DFT results

Task: estimate the DFT-PBE result for Nb3CN2 in P-6m2 (-3% biaxial strain in the (0001) plane).
Answer: a-axis lattice constant 2.901 Å, c-axis lattice parameter 8.699 Å, mass density 8.346 g/cm^3, mean nearest-neighbor separation 2.203 Å, shortest C–neighbor distance in the first coordination shell 2.208 Å and longest C–X distance (X = first-shell neighbor) 2.208 Å

Task: estimate the PET-OMat-S (machine-learned potential) result for AuBiPI in R3m, No. 160 (remark: doubtful: it relaxed to a cell whose proportions differ from the given one's by over 8%).
Answer: elastic modulus C44 11.45 GPa, VRH Poisson's ratio 0.292, longitudinal sound velocity v_l (polycrystalline) 2.084 km/s, S-wave velocity of the polycrystalline material 1.129 km/s and θ_D from elastic constants 118.6 K

Task: estimate the bond-order (force field) result for zinc telluride in P6_422, No. 181 (+1.5% biaxial strain in the (0001) plane) (remark: doubtful: it relaxed to a cell whose proportions differ from the given one's by over 8%).
Answer: cell volume per atom 25.0 Å³ per atom
As measured, unstrained ZnTe (F-43m) has a volume of 28.22 Å³/atom (diffraction).

Q: What does B3LYP give for strontium titanate in P4/mbm, No. 127?
A: The theoretical direct band gap is 3.726 eV.
When SrTiO3 (cubic perovskite) is measured, the smallest direct gap is 3.75 eV (298 K, Gamma-Gamma).